DFT results

MgHfO₃ (magnesium hafnate) (R3̄, rhombohedral) by hybrid DFT (HSE06) → calculated lowest direct bandgap 6.78 eV, calculated E_g (with SOC) 6.72 eV
GaHfSe₃ (C2/m, monoclinic) by r2SCAN+rVV10 → bulk modulus 28 GPa
GeIr2O6 (Pmma) by hybrid DFT (HSE06) → magnetization M 0.00 μB per atom
Os₂Si₂Zr (Pbcm, orthorhombic) by DFT (r2SCAN) → ΔE_f -0.65 eV/atom
As₆BiP₁₇Sn₁₂Zn₁₂ (P1, triclinic) by r2SCANh → volume 23.6 Å³ per atom
K40Cu7AsO16Se8 (P1) by HSEsol → calculated lowest direct bandgap 1.32 eV, calculated E_g (with SOC) 1.27 eV, density ρ 2.56 g/cm³, energy above the convex hull of competing phases 26 meV/atom
As₅Ir₇Se₉Te₂ (P1, triclinic), (101) surface plane by r2SCAN+rVV10 → surface energy 1.23 J m-2
ordered NaBa₁.₅Sr₁.₅CaB₃N₆ (R3̄m, rhombohedral) by an estimate of Ce³⁺'s light (PBEsol ΔSCF and a learned potential's force constants) → estimated Stokes shift of the Ce³⁺ emission 0.33 eV, estimated PL linewidth of each Ce(III) doublet component at T = 300 K 244 meV